Calculated properties

| compound | space group | system | experiment | theory | result |
|---|---|---|---|---|---|
| YB | No. 63 | - | - | DFT-r2SCAN | crystal density 4.48 g/cm^3; formation energy with respect to competing phases 17 meV/atom; E_coh 5.61 eV per atom; density of states at the Fermi energy 0.60 per eV per atom |
| LiHS·H2O | No. 31 | - | - | optB86b-vdW | magnetic moment per atom 0.00 μ_B/atom |
| PbFeU6O16 | No. 44 | - | - | r2SCAN+U+rVV10 | average volume per atom 13.1 A^3/atom |
| CaEu2H4Br2 | No. 139 | - | - | r2SCAN+U, with Eu²⁺ and U = 5 eV | band gap calculated using r²SCAN+U with explicit 4f electrons 1.85 eV |
| Hf5Re2 | No. 194 | - | - | DFT-r2SCAN | average volume per atom 20.1 A^3/atom |
| Sn2AsSe | No. 123 | - | - | DFT-PBE | magnetic moment per atom 0.00 μ_B/atom |
| CaC2O5 | No. 167 | - | - | DFT-HSE06 | calculated energy gap 7.60 eV |
| Tl2PbBr4 | No. 122 | - | - | r2SCAN+rVV10 | average volume per atom 31.5 A^3/atom |
| HBO2 | No. 9 | - | - | r2SCAN0 | calculated energy gap 10.04 eV |
| LiRuWO6 | No. 60 | - | - | HSE06+D3 | ΔEf -1.61 eV per atom |
| BaVHO2 | No. 123 | - | - | r2SCAN fit to orders | magnon bandwidth W from a fit to the energies of magnetic configurations 173 meV; Weiss temperature θ from a fit to spin-configuration energies -470 K; spin-wave velocity (total-energy mapping) 65.2 km s⁻¹ |
| Li4Al3H12(BH4) | No. 82 | - | - | DFT-r2SCAN | r2SCAN electronic dielectric constant 2.37 |
| YCI | No. 12 | - | bulk modulus 37 GPa (layered monoclinic C2/m, 300 K, neutron powder diffraction under pressure) | r2SCAN+rVV10 | bulk modulus 31 GPa; shear modulus G 17 GPa; elastic modulus 42 GPa |
| Al3SbSe4 | P21/m | - | - | r2SCAN+rVV10 | crystal density 4.02 g/cm^3; E_coh 3.92 eV per atom |
| Li3Ni4IrGa2 | No. 166 | - | - | DFT-r2SCAN | bulk modulus K 138 GPa |
| SbSeI | No. 62 | - | volume 31.15 Å³/atom (diffraction) | DFT-PBE | average volume per atom 36.3 A^3/atom |
| Co2PtCl6 | No. 164 | - | - | r2SCAN+U | calculated energy gap 1.14 eV |
| YIr2Ga2 | No. 129 | - | - | DFT-PBE | average volume per atom 18.3 A^3/atom |
| Cs2AgBiI6 | No. 164 | - | - | r2SCAN+rVV10 | average volume per atom 42.6 A^3/atom |
| KMnF4 | P21/c | - | - | DFT-PBE | magnetic moment per atom 0.67 μ_B/atom |
| HgTi2OTe2 | No. 123 | double counting: fixed, kelvin: 600 | - | PBEsol+DMFT at 600 K with a fixed double counting | share of the density of states projected onto magnetic ions at the poorer gap edge in dynamical mean-field theory (0 if there is no gap or a wide band sets it) 0.0 % |
| Yb2GaTaO6 | No. 14 | - | - | DFT-PBE | ΔEf -2.69 eV per atom |
| MnRuO4 | I41md | - | - | DFT-r2SCAN | calculated energy gap 0.20 eV |
| AuIrF7 | No. 15 | - | - | DFT-PBE | magnetic moment per atom 0.00 μ_B/atom |